Benchmark for C4H8Cl2CoO2 (C2/c)

### Volume
| source | value | notes |
|---|---|---|
| r2SCAN+rVV10 | 10.22 Å³/atom | calculated |
| lab | 10.65 Å³/atom | 293 K, diffraction |